compound, space group, system, theory, result, expt.
VTi3O8, P-4m2, P = 2.5 GPa, RPBE, density of states N(E) averaged over approximately E_F ± 0.4 eV 0.236 states/eV per atom; spin polarization ratio near the Fermi energy 93.10 %; largest local magnetic moment (spin contribution) 0.969 μ_B, -
TaSe2, Pa-3, -, LDA, mean atomic volume 20.6 Å³/atom, TaSe2 (P63/mmc): volume = 21.75 Å³/atom (diffraction)